{"formula": "In5NP3As", "sg": "Imm2, No. 44", "xc": "DFT-PBEsol", "remark": "without LO-TO splitting", "ω_max(Γ) [cm^-1]": 389}
{"formula": "AgInTe2 (silver indium telluride)", "sg": "R3m, No. 160", "case": "(11-20) slab, 8.8-Å-thick slab", "xc": "DFT-PBEsol", "mean NN distance [Å]": 2.729, "z_max − z_min of the slab's atomic positions [Å]": 8.052, "smallest interatomic separation [Å]": 2.660}
{"formula": "zinc-blende ZnS", "case": "(110) slab, 3.8-Å-thick slab", "xc": "PBE+D3(BJ)", "E_vac − E_VBM [eV]": 6.07, "experiment": "ionisation energy = 7.5 eV ((110) face, photoemission)"}
{"formula": "RbLiSe", "sg": "P4/nmm", "case": "Pt substituting for Li, 1 in 8", "xc": "r2SCAN+rVV10", "total spin magnetic moment of the cell [μB]": 1, "maximum local spin moment [μB]": 0.559}
{"formula": "AlGa4P4N", "sg": "Cm, No. 8", "xc": "SevenNet-0 (machine-learned potential)", "G_VRH [GPa]": 29.44, "aggregate Young's modulus Y (VRH) [GPa]": 77.77, "highest zone-center phonon frequency of the computed cell [cm^-1]": 394.5, "mixing energy relative to Ga4AlP5 and Ga4AlN5 in the Imm2 structure [meV per atom]": 162.1}
{"formula": "InAs (indium(III) arsenide)", "sg": "Imm2, No. 44", "case": "neutral In-site vacancy (VIn), biaxially strained by +2.25% in the (110) plane, supercell of 32 atoms, arsenic-rich", "xc": "DFT-PBE", "remark": "doubtful", "E_form [eV]": 2.76}
{"formula": "NiCrTe2", "case": "slab cut parallel to the (11-20) plane, about 8 Å thick, with selenium in place of the outermost tellurium", "xc": "DFT-PBEsol", "work function Φ [eV]": 4.87}
{"formula": "ordered Si0.125Ge0.875", "sg": "P-43m, No. 215", "xc": "GFN1-xTB (tight binding)", "calculated Eg [eV]": 0.19}
{"formula": "Bi2Te2S", "sg": "R-3m, No. 166", "case": "two-dimensional structure, 1L nanosheet", "xc": "DFT-r2SCAN", "calculated smallest direct gap [eV]": 1.602, "experiment": "bulk Bi2Te2S (R-3m): band gap = 0.22 eV (polycrystal, from the Seebeck coefficient against temperature)"}
{"formula": "LiAg3", "sg": "P63/mmc", "case": "(10-11) surface, 10.1 Å film", "xc": "DFT-PBEsol", "calculated Eg [eV]": 0.00}
{"formula": "Ni2FeMn", "sg": "I-4m2, No. 119", "case": "(100) slab, 5.3-Å-thick slab", "xc": "DFT-PBE", "density of states within about 0.2 eV of the Fermi energy [states/eV per atom]": 1.001, "maximum local spin moment [μB]": 3.803}
{"formula": "Cu3AgO2", "sg": "R-3m, No. 166", "xc": "DFT-PBE", "remark": "doubtful", "bulk elastic modulus [GPa]": 70}
{"formula": "ordered Hf0.5Zr0.5H2", "sg": "Imma, No. 74", "case": "Ta substituting for Zr (TaZr) (site 2 of 2), 1/4 substitution", "xc": "DFT-PBEsol", "ΔE_sub [eV]": 1.60}
{"formula": "Si4GeC3", "sg": "P-43m, No. 215", "case": "neutral C self-interstitial (C_{i}), 32-atom simulation cell", "xc": "DFT-PBE", "largest atomic shift in the host crystal [Å]": 1.879}
{"formula": "3C-silicon carbide", "sg": "F-43m, No. 216", "case": "Sn substituting for Si (SnSi), 1/27 substitution", "xc": "PBEsol+D3", "remark": "doubtful: it includes the strain energy of another functional's geometry", "ΔE_sub [eV]": 3.07}
{"formula": "PtAu", "case": "(110) film, about 12 Å thick ({100} on the underlying cubic axes)", "xc": "DFT-PBE", "work function Φ [eV]": 5.49}